Computed values

Fe5Pt2PdNi2 (space group P4/mmm), (110) surface, 5.6 Å thick film by r2SCAN meta-GGA → net magnetic moment μ 1.8 μB/atom
Fe3S (space group I-4) by HISS → net magnetic moment μ 2.1 μB/atom
MnCo5 (space group P4/mmm) by DFT (PBEsol) (remark: doubtful) → net magnetic moment μ 0.9 μB/atom
MnTiF6 (space group Fm-3m) by r2SCAN+rVV10 → net magnetic moment μ 0.6 μB/atom
MoSn4S10 (space group C2/m) by r2SCAN+rVV10 → net magnetic moment μ 0.1 μB/atom
Ni5Si (space group Pmmn) by r2SCAN+rVV10 → net magnetic moment μ 0.3 μB/atom
CoPd (space group P-6m2) by HSE12s → net magnetic moment μ 1.3 μB/atom; vs measured: CoPd (alloy, Fm-3m): saturation moment per atom 1.165 μB (magnetic induction)
TiHg (space group P4/mmm), (101) surface, 14.4 Å thick film by HSE06 hybrid DFT (remark: doubtful) → net magnetic moment μ 0.7 μB/atom
NbCo3 (space group Pmmn) by TM → net magnetic moment μ 0.5 μB/atom; vs measured: NbCo3 (C15, Fd-3m): saturation moment per atom 0.128 μB
TlMnCl3 (space group Pnma), (001) surface, 7.2 Å thick film by PBEsol+SOC → net magnetic moment μ 1.0 μB/atom
Fe3Co6Ni4Pd2 (space group Cm) by DFT (PBEsol) → net magnetic moment μ 1.4 μB/atom
MnNi4Si5Ge (space group Cm) by r2SCAN+rVV10 → net magnetic moment μ 0.4 μB/atom